We ran hybrid DFT (HSE06) on SnZrBa2O6 in #225 and found that its calculated largest energy gap near the Fermi level is 5.481 eV and its calculated occupied-unoccupied gap is 5.481 eV. Experimentally, BaZr0.5Sn0.5O3 (alloy, Pm-3m) has a band gap of 4.2 eV (UV-vis diffuse reflectance at room temperature).
When CsLaS2 in R-3m (under +2% of biaxial strain in the (0001) plane (on the ordered crystal's own axes)) is calculated with DFT (PBEsol), the calculated largest energy gap near the Fermi level is 2.432 eV and the calculated occupied-unoccupied gap is 2.432 eV.
When substitutional Ag on the Li site (site 1 of 2) in AlGaLi2O4 in #20 (substitution level 1/8) is calculated with HSEsol, the calculated largest energy gap near the Fermi level is 4.036 eV and the calculated occupied-unoccupied gap is 4.036 eV.
We ran HSE06@PBE on beta-Si3N4 in #176 and found that its calculated largest energy gap near the Fermi level is 5.712 eV and its calculated occupied-unoccupied gap is 5.712 eV. Experiment gives Si3N4 (amorphous) a band gap of 5.0 eV (approximate value).
When Ga4Al3As7 in Cm is calculated with HSE03, the calculated largest energy gap near the Fermi level is 1.452 eV and the calculated occupied-unoccupied gap is 1.452 eV.
When ordered Ge1.5Si1.5N4 in #9 is calculated with HSEsol, the calculated largest energy gap near the Fermi level is 4.540 eV and the calculated occupied-unoccupied gap is 4.540 eV.
When ordered In0.4Al0.6Sb in #160 is calculated with AM05, the calculated largest energy gap near the Fermi level is 0.587 eV and the calculated occupied-unoccupied gap is 0.587 eV.
When moissanite-6H (SiC) is calculated with PBE+D3, the calculated largest energy gap near the Fermi level is 2.020 eV and the calculated occupied-unoccupied gap is 2.020 eV. In experiments on it, the band gap is 2.86 eV (α (mainly 6H), 298 K).